Calculated properties

Calculations on rocksalt SeY [No. 225] (-0.8% uniaxial strain parallel to [001]) with r2SCAN meta-GGA yield a volume of 24 Å³ per atom. In experiments on unstrained SeY (Fm-3m), the volume is 23.19 Å³/atom (diffraction).